Calculated properties

LaRhGeO (No. 129), (100) slab, 4.1 Å film
functional: r2SCAN
remark: doubtful
vacuum work function: 4.24 eV

FeSi-type RuSi, substitutional manganese on the silicon site, 1 in 16
functional: r²SCAN0
remark: doubtful
calculated largest eigenvalue gap in the neighborhood of the Fermi level: 0.917 eV
calculated E_LUMO − E_HOMO: 0.917 eV
expt.: undoped RuSi (P213): band gap 0.26 eV (electrical transport)

In2Al3As2Sb3 (Cm), Sn substituting for As (next to 1 Al and 3 In), 1 in 6
functional: GAM
remark: doubtful: it includes the strain energy of another functional's geometry
substitution energy E_sub: 1.45 eV

WMoTe4 (Cmm2)
functional: LDA
calculated energy gap: 0.92 eV

HgAs₂ (No. 164), substitutional aluminum on the mercury site, 11.1% Al
functional: PBEsol
average of the 6 shortest interatomic distances from the doping site: 2.767 Å
ΔV_atom/V_atom: 8.059 %

Sc₄C₂F (No. 166), neutral vacancy on the scandium sublattice (6-fold site), 28-atom cell
functional: PBEsol
electronic density of states near the Fermi level (within about 0.4 eV): 0.508 states/eV per atom

MgY₂F₈ (No. 12), (001) slab, 12.9 Å film
functional: r²SCAN+D3(BJ)+SOC
remark: doubtful: it includes the strain energy of another functional's geometry
surface energy γ: 0.91 J/m^2

Sn₅S₆ (No. 12), (010) slab, 16.9 Å film
functional: optB86b-vdW
remark: doubtful: it includes the strain energy of another functional's geometry
surface energy γ: 0.60 J/m^2

Ti₄Nb₃ (No. 11), neutral vacancy on the titanium sublattice (site 2 of 4), 28-atom cell
functional: HSEsol
electronic density of states near the Fermi level (within about 0.4 eV): 0.957 states/eV per atom

Pd₃Sb₂ (No. 72)
functional: PBEsol
lowest zone-centre optic mode frequency (negative when imaginary): 63.35 cm⁻¹

Pt₇Cu₄ (No. 2), (010) slab, 4.6 Å film
functional: PBEsol
vacuum work function: 5.44 eV

BaSr₃La₄N₄Se₄ (No. 1)
functional: PBEsol
calculated energy gap: 1.29 eV

Fe₃Ga₂Ge₄ (No. 63)
functional: LDA
electronic density of states near the Fermi level (within about 0.4 eV): 0.610 states/eV per atom
spin polarization near the Fermi level: -2.62 %

Rh₂PtAl (No. 119)
functional: BEEF-vdW
electronic density of states near the Fermi level (within about 0.4 eV): 1.012 states/eV per atom

CsScCdBr₆ (No. 149), (11-20) slab, 14.0 Å film
functional: HISS
calculated energy gap: 4.74 eV

PdTl2BrCl5 (I4mm)
functional: HSE06
calculated energy gap: 2.00 eV

NbSn₃S₈, substitutional antimony on the niobium site in a sheet, 1 in 4
functional: HSE06
remark: doubtful: it includes the strain energy of another functional's geometry
substitution energy E_sub: 1.95 eV

Mg₂CdZnO₄ (No. 8)
functional: MACE-MPA-0 (machine-learned potential)
E_form: -2.04 eV/atom

SrLa₄ (No. 139), (110) slab, 7.8 Å film
functional: r2SCAN
remark: doubtful
electronic density of states near the Fermi level (within about 0.2 eV): 1.419 states/eV per atom

Zr₆MoAg (No. 12), substitutional lead on the molybdenum site, 1 in 4
functional: r2SCAN
lattice parameter a: 6.712 Å
length of lattice vector b: 6.698 Å
c-axis length: 8.379 Å
average of the 8 shortest interatomic distances from the doping site: 3.056 Å
ΔV_atom/V_atom: 1.942 %

Rb₂Zn₃O₄ (No. 15), neutral zinc self-interstitial, 36-atom cell, from the pure elements
functional: HSE06
remark: doubtful: it includes the strain energy of another functional's geometry
formation energy E_f: 3.35 eV

TiNi₂Cu (No. 123), neutral copper-on-nickel antisite, 32-atom cell, from the pure elements
functional: r2SCAN
formation energy E_f: 0.60 eV

Ca₅Sc₃ (No. 65)
functional: LDA
electronic density of states near the Fermi level (within about 0.4 eV): 1.909 states/eV per atom

kagome-staircase Ni₃V₂O₈, substitutional palladium on the nickel site (site 1 of 2), 1 in 6
functional: DD-RSH-CAM
remark: doubtful: the run may have ended in a false, metastable or unconverged electronic or spin state
calculated largest eigenvalue gap in the neighborhood of the Fermi level: 2.173 eV
calculated E_LUMO − E_HOMO: 2.173 eV
total spin magnetic moment of the cell: 10 μB
expt.: undoped Ni3V2O8 (Kagome staircase, Cmce): band gap 2.29 eV (single crystal, 300 K, optical absorption)